[PBEsol] hexagonal gadolinium sesquioxide(0001) surface, film 5.8 angstroms in thickness: largest spin moment on one atom = 6.776 μB
[PBEsol] VCoSi [Pnma]: lattice constant a = 5.892 Å, lattice constant b = 3.520 Å, lattice constant c = 6.751 Å, density = 6.545 g/cm³, mean distance to the nearest neighbour = 2.310 Å, shortest distance between two atoms = 2.221 Å; vs experiment: a = 5.941 Å (powder, Guinier X-ray diffraction, on the paper's own axes)